DFT results

crystal, space group, functional, result, experiment
tetragonal H10K4Mg3, I4/mmm, r²SCAN+rVV10, K0 32 GPa, -
tetragonal O6P4S4, I-4c2, r²SCAN+D4, average volume per atom 19 Å³ per atom, volume 19.88 Å³/atom (diffraction)